First-principles data

crystal & symmetry & case & method & result & experimental value \\
\hline
orthorhombic CsNaO & Pmn2$_1$ & - & r²SCAN+rVV10 & density 4.24 g/cm³; energy above competing phases 72 meV/atom; cohesive energy 2.80 eV/atom & - \\
tetragonal NaLiPo & P4/nmm & - & r²SCAN+rVV10 & theoretical least direct gap 1.91 eV & - \\
tetragonal RaSn$_2$P$_2$ & P4$_2$mc & temperature: 300 & Boltzmann equation in PET-MAD, on a structure that the potential relaxed and DFT didn't & share of the lattice thermal conductivity that is tunnelling between modes at 300 K by the Boltzmann equation in a learned potential 13 %; share of the heat-carrying phonons' scattering that is by four-phonon collisions at 300 K by the Boltzmann equation in a learned potential 21 %; free path beyond which half of the heat is carried at 300 K by the Boltzmann equation in a learned potential 26.3 nm & - \\
cubic Li$_3$Sn & Fm$\bar{3}$m & - & DFT-PBEsol & energy of formation -0.41 eV per atom & - \\
griceite (lithium fluoride) & - & - & PBEsol, quasi-harmonic to first order & mean linear thermal expansion at 300 K by PBEsol 37.8 10⁻⁶/K; mean Grüneisen parameter at 300 K by PBEsol 1.80 & linear thermal expansion coefficient = 34.4 10⁻⁶/K (300 K), Grüneisen parameter = 1.6 (low-temperature limit) \\
Ba2SrZr2O7 & I4/mmm & - & DFT-r2SCAN & electronic permittivity 4.18; lowest optical vibration -25 cm⁻¹; highest vibration at Γ, with the longitudinal shift 763 cm⁻¹ & - \\
monoclinic K$_2$SnI$_4$ & C2/m & - & DFT-r2SCAN & net moment 0.00 μB per atom & - \\
Ba4AcSbTe4 & I4/mmm & - & DFT-HSE06 & theoretical least direct gap 0.84 eV & - \\
chalcopyrite CuGaS2 & I-42d & - & DFT-r2SCAN & least direct gap in r2SCAN, from whose bands the model starts 1.31 eV & band gap = 2.4 eV (chalcopyrite) \\
monoclinic Hg$_3$(SeO$_4$)(TeO$_3$)$_2$ & P2$_1$ & - & r²SCAN+rVV10 & net moment 0.00 μB per atom & - \\
NaLiHg2As2 & P-3m1 & temperature: 300 & scattering in proportion to the density of states in r²SCAN with spin-orbit coupling & Seebeck coefficient without doping at 300 K, with scattering in proportion to the density of states -88 μV/K & - \\
orthorhombic K$_2$PdAs & Cmcm & - & DFT-PBEsol & density 3.97 g/cm³; states at Fermi level 0.68 per eV per atom & - \\
tetragonal KBaPd$_4$Bi$_4$ & P4mm & - & DFT-r2SCAN & spin polarisation of the current, negative for the minority spin 0.0 %; lowest plasma frequency of any direction 1.84 eV; highest plasma frequency of any direction 4.05 eV; resistivity times mean free path 22.3 10⁻¹⁶ Ω m²; resistivity times mean free path, along the best axis 16.6 10⁻¹⁶ Ω m²; resistivity times mean free path, along the worst axis 71.4 10⁻¹⁶ Ω m² & - \\
rhombohedral barium oxide & R3m & - & DFT-r2SCAN & theoretical least direct gap 2.52 eV & BaO (NaCl type, Fm-3m): smallest direct gap = 3.98 eV (single crystal, 2 K, direct gap at X point) \\
orthorhombic Ra$_2$MoO$_5$ & Pna2$_1$ & - & DFT-HSE06 & volume 16.9 Å³ per atom & - \\
calcite-type iron borate & - & - & a learned potential, at 300 K with vibrations, on a structure that the potential relaxed and DFT didn't & volume at 300 K with vibrations by a learned potential 8.93 Å³ per atom & volume = 8.95 Å³/atom (diffraction) \\
tetragonal CaZnSb$_2$ & P4/nmm & - & DFT-PBEsol & volume 24.5 Å³ per atom & - \\
hexagonal yttrium monotelluride & P6$_3$/mmc & - & DFT-PBEsol & resistivity at 300 K 45.7 μΩ cm & - \\
BiSb & R-3m & - & DFT-r2SCAN & volume 34.3 Å³ per atom & - \\
cubic cesium potassium antimonide & Fm$\bar{3}$m & - & DFT-r2SCAN & electronic permittivity 6.09 & - \\
orthorhombic Ga$_8$P$_6$Se$_2$S & C222$_1$ & - & a calculation of effective masses (r²SCAN on HSE06's structure, without spin-orbit coupling) & electron mass in the lightest direction 0.21 mₑ; electron mass in the heaviest direction 0.28 mₑ; density-of-states mass of the electrons 0.22 mₑ; electrons' distance to the next band at their edge 0.15 eV; electrons' least distance to the next band, among the states near their edge 0.06 eV; distance from the electrons' edge to the other spin's 0.00 eV & - \\
K5Ti3O6F5 & P21/m & no spin & r²SCAN+rVV10 & volume 13.9 Å³ per atom & - \\
trigonal CdAlCl$_4$ & P$\bar{3}$ & - & HSE06+D3 & net moment 0.00 μB per atom & - \\
cubic Tl$_3$TaS$_4$ & I$\bar{4}$3m & - & DFT-HSE06 & theoretical band gap 3.27 eV & optical gap = 2.6 eV (optical transmittance edge) \\
orthorhombic Sr$_2$La$_2$Sb$_3$ & Fdd2 & - & DFT-r2SCAN & net moment 0.00 μB per atom & - \\
tetragonal lithium sulfate & I$\bar{4}$2m & - & DFT-PBEsol & largest coupling of a shear thickness vibration 3.8 %; largest transverse coefficient e31,f of a clamped film 0.22 C/m²; largest harvesting figure e31,f²/ε 1.0 GPa & - \\
ScGe2F7 & C2 & - & r²SCAN+D4 & density 3.58 g/cm³; energy above competing phases 17 meV/atom & - \\
tetragonal SrYS$_2$ & P4/nmm & - & DFT-PBE & net moment 0.00 μB per atom & - \\
SnCaN₂ & I-42d & - & DFT-HSE06 & net moment 0.00 μB per atom & - \\
BiInSe2S & R3m & - & r²SCAN+rVV10 & net moment 0.00 μB per atom & - \\
Zn₂Ir₄ReLi & P-6m2 & - & DFT-r2SCAN & net moment 0.00 μB per atom & - \\
Hg4TaCl6 & Cmcm & - & r²SCAN+rVV10 & ratio of the second-greatest to the greatest of the three principal plasma energies 0.33 & - \\